The (11-20) surface of L11 NiCu (space group R-3m) (7.5 Å film) was studied in DFT-PBE, where its net spin moment equals 0.20 μB per atom.
Within DFT-PBE, the point defect V_Lu^0 in YLuSe2F2 (space group R-3m) (24-atom cell) is found to have a calculated widest DOS gap near the Fermi level EF of 2.092 eV and a calculated energy gap between occupied and unoccupied states of 0.000 eV.
Within PBE+D3(BJ), a free-standing 2D crystal of W4As3Te2I3 (space group Pm) (2 layers) is found to have a D(E) averaged from about 0.2 eV below to about 0.2 eV above EF of 0.459 states/eV per atom.
A sheet of Bi2SbAsS3Te3 was studied in DFT-PBE (remark: doubtful: the cell and its end members may not have kept one structure), where its alloy formation energy referenced to the corresponding Bi2Sb2S3Te3 and Bi2As2S3Te3 sheets equals 2.849 meV/atom.
Within DFT-PBE, Ba2NaOsO6 (space group Fm-3m) is found to have a lattice parameter a of 8.357 Å. Experiment gives it a = 8.256 Å (10 K, time-of-flight neutron powder diffraction).
SrPb3 (space group Pm-3m) was studied in DFT-PBE, where its D(E) averaged from about 0.4 eV below to about 0.4 eV above EF equals 0.448 states/eV per atom.
Within DFT-PBE, the point defect Al_Si (10-fold site) in CoNiSi4 (space group Pmmn) (1 in 16) is found to have a D(E) averaged from about 0.4 eV below to about 0.4 eV above EF of 0.228 states/eV per atom.
The (0001) surface of Nb3Te4 (space group P6_3/m) (5.4 Å film) was studied in DFT-PBEsol, where its ⟨dNN⟩ equals 2.719 Å, its z_max − z_min of the slab's atomic positions equals 4.191 Å and its shortest interatomic contact equals 2.627 Å.
Within r²SCAN+rVV10, a free-standing 2D crystal of B6C3SeS2 (remark: doubtful) is found to have an E_vac − E_VBM of 4.82 eV.
Within DFT (r2SCAN), NbMo2TaS8 (space group P-6m2) is found to have a D(E) averaged from about 0.4 eV below to about 0.4 eV above EF of 0.330 states/eV per atom.
The (11-20) surface of Ga2NAs (space group P3m1) (3.6 Å film) was studied in DFT-PBE, where its E_vac − E_VBM equals 5.16 eV.
Within DFT-PBEsol, the point defect V_Ge^0 (site 1 of 3) in Sn3Ge3N8 (space group Pm) (28-atom cell, from the pure elements) is found to have a formation energy of 8.87 eV.
The point defect Sn_Bi (site 3 of 3) in Bi3SbTe6 (space group R3m) (11.1% Sn) was studied in DFT (r2SCAN), where its calculated widest DOS gap near the Fermi level EF equals 0.413 eV and its calculated energy gap between occupied and unoccupied states equals 0.000 eV.
Within DFT-PBE, the (100) surface of TaNbN2 (space group Imm2) (5.9 Å film) is found to have a D(E) averaged from about 0.2 eV below to about 0.2 eV above EF of 0.567 states/eV per atom.
Ti2SiGe (space group C2/m) was studied in DFT-PBE, where its D(E) averaged from about 0.4 eV below to about 0.4 eV above EF equals 0.600 states/eV per atom.
Within rev-vdW-DF2, a free-standing 2D crystal of rhombohedral GeSe (space group R3m) (2 layers) is found to have an energy of cleavage of 0.72 J m-2.